DFT results

| Crystal | Space group | Functional | Result | measured |
|---|---|---|---|---|
| I1 La1 O1 | R-3m, #166 | HSE06 | calculated smallest direct band-gap energy Eg,dir 3.70 eV | I1 La1 O1 (P4/nmm): band gap 4.82 eV (powder, diffuse reflectance) |
| Au3 Cs1 Se2 | P-3m1, #164 | HSE06 | calculated smallest direct band-gap energy Eg,dir 2.65 eV; calculated energy gap including spin-orbit interaction 2.29 eV | - |
| La1 Na1 Se2 | R-3m, #166 | r2SCAN+rVV10 | calculated smallest direct band-gap energy Eg,dir 2.97 eV | - |
| CsLiO2 | Cmcm | HSE06 | calculated smallest direct band-gap energy Eg,dir 4.02 eV | - |
| O4 Pb2 Ti1 | Imm2, #44 | vdW-DF-cx | calculated smallest direct band-gap energy Eg,dir 1.88 eV | - |
| K2 O2 | Cmce, #64 | HSE06 | calculated smallest direct band-gap energy Eg,dir 4.08 eV; mass density 2.39 g/cc; signed distance to the hull of all other phases (positive above) -120 meV atom⁻¹ | density 2.4 g/cm³ |
| Al2 Mg1 O4 | R32, #155 | r2SCAN | calculated smallest direct band-gap energy Eg,dir 3.80 eV | - |
| K2 Sb2 Th1 | P-3m1, #164 | HSE06 | calculated smallest direct band-gap energy Eg,dir 1.54 eV | - |
| Cl1 Cs2 F3 Pb1 | I4mm, #107 | HSE06 | calculated smallest direct band-gap energy Eg,dir 4.50 eV | - |
| AuBr | P42/ncm | HSE06 | calculated smallest direct band-gap energy Eg,dir 2.59 eV | - |
| F4 K3 Na1 | R-3m, #166 | HSE06 | calculated smallest direct band-gap energy Eg,dir 8.13 eV | - |
| Cu2 Ge1 Se4 Zn1 | I-4, #82 | HSE06 | calculated smallest direct band-gap energy Eg,dir 1.16 eV; mass density 5.45 g/cc; signed distance to the hull of all other phases (positive above) -13 meV atom⁻¹ | band gap 1.38 eV (powder, diffuse reflectance); Cu2 Ge1 Se4 Zn1 (stannite, I-42m): density 5.48 g/cm³ (pycnometry) |
| Au2 S1 | Pbcm, #57 | HSE06 | calculated smallest direct band-gap energy Eg,dir 2.19 eV | - |
| Hf1 O4 Sn1 | Pnc2, #30 | HSE06 | calculated smallest direct band-gap energy Eg,dir 4.84 eV; mass density 8.30 g/cc; signed distance to the hull of all other phases (positive above) 35 meV atom⁻¹ | - |
| Ca1 Ga1 Mg2 N3 | R3m, #160 | HSE06 | calculated smallest direct band-gap energy Eg,dir 1.59 eV | - |
| O4 Sc2 Zn1 | R3m, #160 | r2SCAN | calculated smallest direct band-gap energy Eg,dir 3.55 eV | - |
| Li1 Na2 Sb1 Se3 | P213, #198 | HSE06 | calculated smallest direct band-gap energy Eg,dir 2.76 eV | - |
| C2 N2 Tl1 | I41/a, #88 | HSE06 | calculated smallest direct band-gap energy Eg,dir 6.21 eV | - |
| berlinite-type GaPO4 | - | r2SCAN | calculated smallest direct band-gap energy Eg,dir 5.51 eV | band gap 7.1 eV |
| As2 Ba1 Mg1 O7 | P-1, #2 | HSE06 | calculated smallest direct band-gap energy Eg,dir 5.61 eV | - |
| Au1 Rb1 S1 | Cmcm, #63 | HSE06 | calculated smallest direct band-gap energy Eg,dir 3.14 eV | - |
| H1 I1 O1 Pb1 | Pnma, #62 | HSE06 | calculated smallest direct band-gap energy Eg,dir 3.81 eV | - |
| monoclinic K2TeCl6 | - | HSE06 | calculated smallest direct band-gap energy Eg,dir 3.63 eV | - |
| Ca1 Se2 Sn1 | R-3m, #166 | HSE06 | calculated smallest direct band-gap energy Eg,dir 1.45 eV; mass density 4.84 g/cc; signed distance to the hull of all other phases (positive above) 68 meV atom⁻¹ | - |
| Cs2 S2 Se3 | P212121, #19 | HSE06 | calculated smallest direct band-gap energy Eg,dir 1.36 eV | - |
| Au3 Br1 Rb4 | Im-3m, #229 | r2SCAN+rVV10 | calculated smallest direct band-gap energy Eg,dir 1.49 eV | - |
| B2 S2 Se2 Sr1 | Cc, #9 | HSE06 | calculated smallest direct band-gap energy Eg,dir 3.00 eV | - |
| As1 Cu1 P1 | P21/c, #14 | HSE06 | calculated smallest direct band-gap energy Eg,dir 1.26 eV | - |
| Be2 F5 Li1 | C2, #5 | r2SCAN | calculated smallest direct band-gap energy Eg,dir 8.74 eV | - |
| K2 O4 W1 | C2/m, #12 | r2SCAN | calculated smallest direct band-gap energy Eg,dir 5.43 eV | - |
| Cl6 Te1 Zn4 | F-43m, #216 | HSE06 | calculated smallest direct band-gap energy Eg,dir 4.58 eV; calculated energy gap including spin-orbit interaction 4.40 eV | - |
| Ag3TaTe4 | P-43m | HSE06 | calculated smallest direct band-gap energy Eg,dir 2.32 eV | - |